* D022 TiAl3 (I4/mmm): DFT-r2SCAN volume 16 Å³ per atom
* EuTiO3 (Pm-3m): BEEF-vdW isotropic shear modulus 101 GPa, isotropic Young's modulus 253 GPa, isotropic Poisson's ratio 0.254, elastic constant C11 312 GPa, elastic constant C12 101 GPa, elastic constant C13 101 GPa [experiment: Young's modulus = 280 GPa (from the resonant ultrasound elastic moduli of Li et al.), C11 = 307.2 GPa (cubic perovskite, single crystal, 288 K, resonant ultrasound spectroscopy), C12 = 107.1 GPa (at 288 K, by resonant ultrasound spectroscopy, on a single crystal)]
* 2H-MoSe2 (P63/mmc): BLYP (remark: it relaxed far from the starting structure; of the electrons alone, at long wavelengths) refractive index 2.72, birefringence 1.82 [experiment: refractive index = 4.8 (2H, at 630 nm, Kramers-Kronig reflectivity), size of the birefringence = 1.44 (layered, uniaxial, at 1550 nm, optically negative, spectroscopic ellipsometry)]
* Ti₂GeC MAX phase (P6₃/mmc, hexagonal): rVV10 isotropic shear modulus 102 GPa, isotropic Young's modulus 250 GPa, isotropic Poisson's ratio 0.222, elastic constant C11 274 GPa, elastic constant C12 74.2 GPa, elastic constant C13 93.1 GPa
* hexagonal Ti₅Si₃: PET-MAD (a learned potential that was trained on r2SCAN), at its own relaxed structure and not DFT's volume 15 Å³ per atom [experiment: volume = 15.57 Å³/atom (diffraction)]
* HgCl (I4/mmm): DFT-HSE06 (remark: the highest polar mode's) TO phonon at Γ 254 cm⁻¹
* wolframite-type MgWO4 (P2/c): LAK isotropic shear modulus 62.9 GPa, isotropic Young's modulus 166 GPa, isotropic Poisson's ratio 0.319, elastic constant C11 239 GPa, elastic constant C12 102 GPa, elastic constant C13 105 GPa
* kesterite-type SnZnCu₂S₄: DFT (LDA) volume 19 Å³ per atom [experiment: volume = 20.02 Å³/atom (293 K, diffraction)]